| formula | symmetry | method | remark | average volume per atom [A^3/atom] | measured |
|---|---|---|---|---|---|
| tetragonal ScAu4 intermetallic | I4/m, #87 | MACE-MPA-0 (machine-learned potential) | - | 18.2 | - |
| orthorhombic zirconium scandium silicide (Zr5Sc3Si) | Fmm2, #42 | DFT-PBEsol | - | 21.0 | - |
| tetragonal Ta3Nb4 intermetallic | I4/mmm, #139 | DFT-PBEsol | - | 17.6 | - |
| monoclinic Rb6Na2Au4Bi3Sb | Cm, #8 | PET-OMat-S+D3(BJ) (machine-learned potential) | - | 34.6 | - |
| monoclinic Pd8Cu3 intermetallic | C2/m, #12 | MEAM (force field) | - | 13.7 | - |
| orthorhombic IrSn intermetallic | Cmcm, #63 | DFT-PBEsol | - | 19.1 | IrSn (P63/mmc): volume 19.05 Å³/atom (diffraction) |
| Fe12CoNiPt2 | I4/mmm | DFT-r2SCAN | - | 12.3 | - |
| orthorhombic iron aluminum silicide (Fe6AlSi5) | Immm, #71 | PET-OMat-S (machine-learned potential) | - | 10.6 | - |
| orthorhombic Ir4Co6NiPtAl4 | Fmmm, #69 | DFT-PBEsol | - | 12.4 | - |
| monoclinic ordered ScTe0.75Se0.25 | C2/m, #12 | DFT-r2SCAN | - | 24.4 | - |
| hexagonal Ti6SiC2 | P-6, #174 | DFT-PBEsol | - | 12.6 | - |
| NiPSe3 | C2/m | rVV10 | not the ground state | 22.0 | - |